Calculated properties

[DFT (PBEsol)] NbHfSr2O6 in P4/mmm, tetragonal: calculated density = 6.743 g/cm^3, average nearest-neighbor distance = 2.187 Å, lattice parameter a = 4.056 Å, lattice parameter c = 8.123 Å, ⟨d_NN⟩ (Hf site, 6-fold coordination) = 2.037 Å
[DFT (PBEsol)] AlScN2 in P-4m2, tetragonal: calculated density = 3.372 g/cm^3, average nearest-neighbor distance = 1.967 Å, lattice parameter a = 3.254 Å, lattice parameter c = 4.649 Å, ⟨d_NN⟩ (Sc site, 4-fold coordination) = 2.071 Å
[DFT (PBE)] InAlAsBi in Pmm2, orthorhombic: calculated density = 5.678 g/cm^3, average nearest-neighbor distance = 2.647 Å, lattice parameter a = 4.396 Å, lattice parameter b = 4.476 Å, lattice parameter c = 6.326 Å, ⟨d_NN⟩ (Bi site, 4-fold coordination) = 2.820 Å
[DFT (PBE)] TaSiCSn in Pmm2: calculated density = 8.263 g/cm^3, average nearest-neighbor distance = 2.145 Å, lattice parameter a = 2.992 Å, lattice parameter b = 3.109 Å, lattice parameter c = 7.341 Å, ⟨d_NN⟩ (Ta site, 2-fold coordination) = 2.707 Å
[DFT-LDA] rock-salt CaO: calculated density = 3.543 g/cm^3, average nearest-neighbor distance = 2.360 Å, lattice parameter a = 4.720 Å, ⟨d_NN⟩ (O site, 6-fold coordination) = 2.360 Å; vs observed: density 3.3453 g/cm³ (rock salt, 299 K, X-ray density), a = 4.81 Å (powder, X-ray diffraction)
[DFT (PBE)] WP in Fm-3m, cubic, at 10 GPa: calculated density = 12.18 g/cm^3, average nearest-neighbor distance = 2.447 Å, shortest W nearest-neighbor distance = 2.447 Å; vs observed: WP (Pnma) at ambient pressure: density 12.4 g/cm³
[DFT (PBE)] GeSn3O8 in P-4m2, tetragonal: calculated density = 5.756 g/cm^3, average nearest-neighbor distance = 2.009 Å, lattice parameter a = 3.989 Å, lattice parameter c = 10.10 Å, ⟨d_NN⟩ (Sn site, 4-fold coordination) = 2.064 Å
[DFT (PBE)] Sc2Ba2CuO6 in I4/mmm: calculated density = 5.230 g/cm^3, average nearest-neighbor distance = 2.070 Å, lattice parameter a = 3.678 Å, lattice parameter c = 24.60 Å, ⟨d_NN⟩ (Sc site, 2-fold coordination) = 1.996 Å